DFT results

| Crystal | Symmetry | Functional | Remark | Result | expt. |
|---|---|---|---|---|---|
| B2 IrY | Pm-3m | DFT-LDA | - | unit-cell parameter a 3.358 Å | a = 3.4 Å (diffraction) |
| Na2Ti3O7 | P21/m | HSE06+D3 | - | theoretical minimum direct band gap 4.98 eV | optical gap 3.7 eV (pristine, undoped, UV-vis diffuse reflectance) |
| SnGeS3 | P21/c | r²SCAN0 | - | theoretical minimum direct band gap 3.41 eV | band gap 2.23 eV |
| Ruddlesden-Popper Sr2TiO4 | I4/mmm | revPBE | of the electrons alone, at long wavelengths | index of refraction (n) 2.22; birefringence magnitude 0.0719 | - |